Calculated properties

Calculations on a neutral Ti vacancy in SrBiFeTiO6 (R3) with r²SCAN+U yield a ΔM_tot per vacancy of 0.00 μB.
Calculations on MgBeSe2 (I-42d) with r²SCAN+rVV10 yield a shear modulus of 30 GPa and a tensile modulus of 77 GPa.
With r2SCAN, we obtain for CoY2 (C2/m) a net magnetization of 0.0 μB/atom.
Calculations on Cu2BaO2 (I41/amd) with HSE06 with spin-orbit coupling where it matters, at 300 K yield a HSE06 hole DOS mass of 1.96 m0.
In experiments on RuGa (Pm-3m), the volume is 13.64 Å³/atom (diffraction). Calculations on B2 RuGa (Pm-3m) with r2SCAN yield a volume per atom of 13 Å³/atom.
With r2SCAN, we obtain for Ni2Fe3N (P4132) a net magnetization of 1.6 μB/atom.
Calculations on Al2Ca3O6 (I4/mmm) with r2SCAN yield a CBM effective mass of 0.72 m0.
Calculations on Ga4C3 (R-3m) with the study of doping limits (r²SCAN, against HSE06's band edges) yield an n-type doping limit below the conduction band minimum of 0.40 eV and a p-type doping limit above the VBM of 0.08 eV.
Measurements on IrBiS (P213) find a density of 12.41 g/cm³ (pyrite type, 298 K, ordered, X-ray density). With r2SCAN, we obtain for IrBiS (P213) a calculated density of 12.15 g/cm^3, an energy relative to competing phases of -29 meV per atom and a cohesive energy (E_coh) of 4.44 eV/atom.
With r2SCAN, we obtain for Bi12Ta3MoO28 (P1) a net magnetization of 0.0 μB/atom.
With HSE06, we obtain for KNdO2 (R-3m) (remark: 4f levels left out) a theoretical lowest direct bandgap of 5.22 eV and a theoretical band gap with SOC of 5.10 eV.
Calculations on H_i in AgSr (Pnma) with r2SCAN yield a H–host binding energy for a single guest atom of 0.49 eV, a change in cell volume induced by one extra hydrogen atom of 1.1 Å^3 and a total magnetic moment of the cell with one extra H atom relative to the pristine cell of 0.00 μB.